Task: estimate the DFT-PBEsol result for Fe₆GaSn [P4/mmm] (under 10 GPa).
Answer: net spin moment 1.66 Bohr magnetons per atom

Q: What does DFT-PBE give for Ti₂TaC₂Si [P6₃mc] (under biaxial strain of +2.25% in the (0001) plane, other dimensions fixed)?
A: The density of states within about 0.4 eV of the Fermi energy is 0.355 states/eV per atom and the average in-plane normal stress (+ tensile, − compressive) is 9.038 GPa.

Q: What does DFT-PBEsol give for HfNbTi₂O₈ [Cmm2] (uniaxial strain ε = -2% along [100])?
A: The volume is 11.1 A^3/atom.

Q: What does DFT-PBE give for LaScMn₂O₆ [P3̄m1]?
A: The net spin moment is 0.80 Bohr magnetons per atom.

Q: What does DFT-PBE give for MgTiO₃ [I4/mcm]?
A: The calculated min. direct gap is 2.296 eV.
When MgTiO3 (geikielite, R-3) is measured, the band gap is 3.7 eV.

Task: estimate the DFT-PBEsol result for Y₂ScAlO₆ [P6̄m2] (under 9 GPa).
Answer: volume strain εV -4.643 %

Task: estimate the HSE06@PBE result for H2CdGeO4 [Pm] (+0.5% biaxial strain in the (001) plane).
Answer: calculated min. direct gap 3.127 eV

Task: estimate the DFT-PBE result for Cs₂PbSnBr₆ [P4/mmm] (under biaxial strain of +2.4% in the (110) plane, other dimensions fixed).
Answer: average distance from each atom to its closest neighbor 3.254 angstrom, d_min(Cs–first shell) 4.215 angstrom and distance from cesium to the furthest atom in its first coordination sphere 4.331 angstrom

Task: estimate the PET-OMAD-S (machine-learned potential) result for AgCd₂CCl [Imma] (chemically ordered, Cm).
Answer: configurational energy (P4mm ordering taken as zero) -7.296 meV/atom

Q: What does PBEsol+D3 give for HgZn4Se4Te [Imm2] (-1.2% biaxial strain in the (001) plane)?
A: The directionally averaged hole effective mass (harmonic mean) is 0.169 m₀, the ΔE vs. the undeformed cell is 1.392 meV/atom and the average in-plane normal stress (+ tensile, − compressive) is -0.749 GPa.

Task: estimate the PET-OMat-S (machine-learned potential) result for Zr₂GeSiS₂ [P4̄m2] ((001) plane strained biaxially by -1.6%).
Answer: volume 17.2 A^3/atom

Q: What does PBE+D3(BJ) give for PdTa₂P₃F₃ [Cm]?
A: The ΔEf is -1.13 eV per atom.

Q: What does DFT-PBE give for α-CuInSe₂?
A: The volume is 25.5 A^3/atom.
Experiment gives it a volume of 24.29 Å³/atom (diffraction).

Task: estimate the SevenNet-0 (machine-learned potential) result for Y₄HfZrO₁₀ [Amm2].
Answer: Voigt–Reuss–Hill shear modulus 47.06 GPa, E_VRH 127.0 GPa, Poisson's ratio from the Hill-averaged bulk and shear moduli 0.349, longitudinal wave velocity of the polycrystalline aggregate 6.311 km s⁻¹, aggregate shear-wave velocity VS 3.036 km s⁻¹ and θD from elastic constants 403.6 K

Task: estimate the PET-MAD-S 1.6 (machine-learned potential) result for Pd₂Ge [P6₃/mmc].
Answer: volume 14.9 A^3/atom

Task: estimate the DFT-PBE result for In₅Al₂N₇ [R3̄m].
Answer: average electron effective mass 0.11 m₀

Q: What does PET-MAD-S 1.6+D3(BJ) (machine-learned potential) give for Sn₃Si₃N₈ [P6̄]?
A: The K0 is 133 GPa.

Task: estimate the DFT-PBEsol result for CdBe₄Se₅ [I4̄m2].
Answer: directionally averaged hole effective mass (harmonic mean) 0.427 m₀

Task: estimate the PBE+D3(BJ) result for CdZnSe₂ [P3m1].
Answer: calculated min. direct gap 0.658 eV
Experiment gives CdZnSe2 (alloy, F-43m) a band gap of 2.1 eV (experimental value quoted from Adachi's 2009 compilation).

Task: estimate the DFT-r2SCAN result for FeB-type TiSi (uniaxial strain ε = -0.5% along [010]).
Answer: density of states within about 0.2 eV of the Fermi energy 0.282 states/eV per atom, ΔE vs. the undeformed cell 0.294 meV/atom and uniaxial stress σ (positive in tension) -1.140 GPa

Q: What does PET-OMat-S (machine-learned potential) give for fluorite-type Al₂Cu [Fm3̄m] (under 10 GPa)?
A: The lowest zone-center optical phonon frequency (negative if imaginary) is 299.4 cm-1.

Task: estimate the PET-OMat-S (machine-learned potential) result for Au₂Cu₂In [P3m1] (remark: without LO-TO splitting).
Answer: highest phonon wavenumber at q = 0 (without LO–TO splitting) 221 cm-1

Q: What does DFT (LDA) give for BaPbZr₂O₆ [Pmm2] (remark: doubtful)?
A: The average distance from each atom to its closest neighbor is 2.170 angstrom.

Q: What does DFT-PBE give for CoAgCu [P3m1] (under biaxial strain of -4.5% in the (0001) plane, other dimensions fixed)?
A: The density of states within about 0.4 eV of the Fermi energy is 0.740 states/eV per atom, the maximum local spin moment is 1.560 μ_B, the ΔE vs. the undeformed cell is 70.08 meV/atom and the average in-plane normal stress (+ tensile, − compressive) is -21.16 GPa.